According to BLYP, Co5Ag6Cu (P3m1, No. 156) has a magnetic moment of 0.72 μB per atom. According to rev-vdW-DF2, ReAg2Cl6 (R-3, No. 148) (biaxial ε_∥ = -1.6%, (0001) plane) has a lattice constant a of 6.405 Å, a lattice constant c of 17.01 Å, a density of 5.067 g/cm³, a mean distance to the nearest neighbour of 2.406 Å, a shortest distance from Re to its first shell of neighbours of 2.367 Å and a longest distance from Re to its first shell of neighbours of 2.367 Å. Experiment gives unstrained ReAg2Cl6 (R-3) a = 6.573, c = 16.731 Å (293 K, diffraction). At the PBE level, HgSnAsBi (R3m) (at 2 GPa) shows a lattice constant a of 4.501 Å, a lattice constant c of 22.98 Å, a density of 7.455 g/cm³, a mean distance to the nearest neighbour of 2.722 Å, a shortest distance from Sn to its first shell of neighbours of 2.764 Å and a longest distance from Sn to its first shell of neighbours of 2.912 Å. At the WC level, zinc-blende magnesium monosulfide (uniaxial strain ∥ [111]: +1.5%) shows a theoretical band gap of 3.20 eV. At the SevenNet-l3i5+D3(BJ) (machine-learned potential) level, ordered Mg0.5Cd0.5SnO3 (R3, No. 146) (remark: without LO-TO splitting) shows a highest zone-center phonon of 615 cm⁻¹. According to PET-MAD-S 1.6 (machine-learned potential), BaSnN3 (Pm-3m, No. 221) (at 1.5 GPa) (remark: without LO-TO splitting) has a highest zone-center phonon of 670 cm⁻¹. At the PBEsol level, PbSrZr2O6 (P4/mmm, No. 123) (remark: doubtful: it includes the strain energy of another functional's geometry) shows an energy relative to the Amm2 structure of 23.87 meV/atom. At the r2SCAN level, hcp lanthanum metal (P63/mmc, No. 194) (biaxial ε_∥ = -0.8%, (0001) plane) shows a lattice constant a of 3.792 Å, a lattice constant c of 6.032 Å, a density of 6.140 g/cm³, a mean distance to the nearest neighbour of 3.727 Å, a shortest distance from La to its first shell of neighbours of 3.727 Å and a longest distance from La to its first shell of neighbours of 3.792 Å. Measurements on unstrained La (hexagonal close packed, P63/mmc) find a density of 6.145 g/cm³ (298 K). At the PBE+D3(BJ) level, SnZrGe2Se8 (Pmm2, No. 25) (at 2 GPa) shows a volume of 22.7 Å³ per atom. According to PBE, ordered W0.5Mo0.5O3 (P4/mmm, No. 123) has a formation energy of -1.98 eV per atom. At the PBEsol level, ordered Si0.5Ge0.5 (R-3m, No. 166) (keeping the SiSn lattice) shows a shear modulus (Hill average) of 38.45 GPa, a Young's modulus (Hill average) of 70.62 GPa, an elastic constant C11 of 73.33 GPa, an elastic constant C12 of -5.14 GPa, an elastic constant C13 of -7.48 GPa and an elastic constant C33 of 75.68 GPa. According to PET-MAD-S 1.6 (machine-learned potential), K6NbSbSe8 (R3) has a volume of 32.7 Å³ per atom. At the PBEsol level, SrTaP2Br (Ima2) (on the lattice of SrTaP2Cl) shows a mean distance to the nearest neighbour of 2.525 Å and a mean distance from the Br site to its 4 nearest neighbours of 2.860 Å. According to MACE-MPA-0 (machine-learned potential), Cr3Pb (Pm-3n, No. 223) (remark: without LO-TO splitting) has a highest zone-center phonon of 187 cm⁻¹. At the PBE level, Nb7Mn6B8 (P6/m) shows a lattice constant a of 9.206 Å and a lattice constant c of 3.148 Å. At the PBE+D3(BJ) level, ZnSiN2 (zinc silicon nitride) (R3m, No. 160) (remark: doubtful) shows a mean electronic relative permittivity of 6.064.